compound, symmetry, case, method, result, observed
Sr2OTe, Cmcm, "(110) surface, 16.2 Å film", r²SCAN+D3(BJ)-ATM, EA 2.30 eV, -
SrCrF6, R-3m, -, r2SCAN meta-GGA, lattice parameter along the a axis 7.103 Å; cell length c 6.843 Å; ρ_calc 4.226 g/cm3; mean nearest-neighbour (NN) spacing 1.931 Å; shortest interatomic contact 1.830 Å, "a = 7.109, c = 6.863 Å (diffraction)"